Calculated properties

Formula	Space group	Case	Theory	Remark	Average volume per atom [Å³ per atom]	lab value
WMoC	R3m	-	PET-MAD-S 1.6 (machine-learned potential)	-	12.3	-
rhombohedral bismuth ferrite	R3c, rhombohedral	+3% uniaxial strain along [0001]	GGA-PBEsol	not the ground state; doubtful	11.7	unstrained BiFeO3 (R3c): volume = 12.48 Å³/atom (diffraction)
Pb2SeTe	P4/mmm	at 1.5 GPa	LDA	-	28.9	-
monoclinic ordered GeSe$_{0.25}$Te$_{0.75}$	C2/m, monoclinic	at 4 GPa	LDA	-	22.9	-
gray selenium	-	-	PBE+D3(BJ)	doubtful: it relaxed to a cell whose proportions differ from the given one's by over 8%	24.3	volume = 27.26 Å³/atom (diffraction)
HfTi3Se8	Cm	-	GFN1-xTB (tight binding)	-	23.3	-
monoclinic FeCo$_2$	C2/m, monoclinic	-	PET-OMat-S (machine-learned potential)	-	11.2	-
tetragonal BaAl$_2$TiO$_6$	P4/mmm, tetragonal	at 1.5 GPa	AM05	-	10.2	-
hexagonal Ta$_2$NbN$_3$	P$\bar{6}$2m, hexagonal	-1% biaxial strain in the (0001) plane	GGA-PBEsol	-	10.5	-
monoclinic Ga$_6$N$_5$P	Cm, monoclinic	+1.5% biaxial strain in the (001) plane	MACE-MPA-0 (machine-learned potential)	-	13.3	-
monoclinic SnCdSSe	Pm, monoclinic	-	rev-vdW-DF2	-	24.2	-
tetragonal ScInAl$_2$N$_4$	I$\bar{4}$, tetragonal	-	GGA-PBEsol	-	12.4	-
rhombohedral CuZn$_4$O$_5$	R3m, rhombohedral	-	GGA-PBEsol	-	11.7	-
trigonal Ta$_5$VC$_6$	P$\bar{3}$m1, trigonal	-	PET-MAD-S 1.6 (machine-learned potential)	-	10.7	-
4H-silicon carbide	-	-	PBEsol+D3(BJ)	-	10.2	SiC (R3m): volume = 10.33 Å³/atom (diffraction)
ZrTiSe4	P-4m2	-	GGA-PBEsol	-	21.9	ZrTiSe4 (P2/m): volume = 23.13 Å³/atom (diffraction)
trigonal AlSn	P3m1, trigonal	-	GGA-PBE	-	23.0	-
orthorhombic barium zinc oxysulfide (BaZnOS)	Cmcm, orthorhombic	-3% uniaxial strain along [100]	PBEsol+U	-	18.7	unstrained BaZnOS (Cmcm): volume = 19.47 Å³/atom (240 K, diffraction)
Sn2GeSi3N8	Pm	-3% biaxial strain in the (010) plane	GGA-PBE	-	12.2	-
IrCu2Al	R3m	at 7.5 GPa	PET-OMAD-S (machine-learned potential)	-	12.2	-
orthorhombic Au$_2$PbPSb	Amm2, orthorhombic	+1.5% biaxial strain in the (001) plane	SevenNet-l3i5 (machine-learned potential)	-	26.8	-
CdSe	P63/mmc	-	GGA-PBE	-	28.2	CdSe (P63mc): volume = 28.05 Å³/atom (diffraction)
SnGeSiS6	Cc	-3% biaxial strain in the (001) plane	PET-OMat-S (machine-learned potential)	-	24.9	-
hexagonal TaVCo$_6$	P$\bar{6}$m2, hexagonal	at 12 GPa	r²SCAN	-	10.7	-
CuPt-ordered In$_{0.5}$Al$_{0.5}$P	-	-1.5% biaxial strain in the (0001) plane	GFN1-xTB (tight binding)	-	23.3	-
Li2Fe2PAs	P4mm	-	GGA-PBEsol	-	13.7	-
tetragonal Y$_3$Al$_2$	P4$_2$/mnm, tetragonal	-1.2% uniaxial strain along [001]	SevenNet-l3i5 (machine-learned potential)	-	25.9	-
orthorhombic Li$_4$CoTl	Fmmm, orthorhombic	-	GGA-PBE	-	17.0	-
In3AlO6	R-3	R3 order with 12% unlike pairs	SevenNet-0 (machine-learned potential)	-	12.1	-
tetragonal NaLiGa$_2$Te$_4$	I$\bar{4}$2m, tetragonal	-	GGA-PBEsol	-	31.5	-
wurtzite beryllium telluride	-	-0.75% biaxial strain in the (0001) plane	GGA-PBEsol	-	21.7	-
AuAg3	Cmmm	+3% uniaxial strain along [001]	GGA-PBE	-	17.9	-